Compound; Symmetry; Case; Method; Remark; Calculated energy band gap [eV]; measured
In2BiTe; P4/mmm; on the lattice of In2BiSe; GAM; -; 0.00; -
ordered Hf₀.₅Ti₂.₅C₂; P3m1; external pressure of 4 GPa; HSE06; -; 0.00; -
N (nitrogen); R3̄c; -; GW (G0W0 from HSE06); doubtful: the pseudopotential, basis or grid may have caused an error; 14.11; N2 (Pa-3): optical gap 8.5 eV (film, 6 K, VUV absorption)
Zr4VO3N2; R-3m; -; r²SCAN; -; 0.00; -
AlSeF; C2/m; -; DSH; -; 5.43; -
NbCu₈; I4/mmm; -; PBEsol; -; 0.00; -
NiPbF₆; R3̄; -; PBEsol+DMFT; -; 2.65; -
BaP2O4H4; Ccce; +1% uniaxial strain along [001], other dimensions held; GW (G0W0 from PBEsol); -; 7.49; -
MgAl₂Se₄; R3̄m; -; GW (G0W0 from r2SCAN); -; 2.87; -
ZrSi₃C₄; Amm2; same cell size and shape as TiSi₃C₄; LDA; -; 0.69; -
Mn₄Fe₂GaSn; Pmmm; -; PBEsol+DMFT; -; 0.00; -
ordered ZrSnS₂.₅Se₁.₅; P3m1; external pressure of 2 GPa; HSE12; -; 1.42; -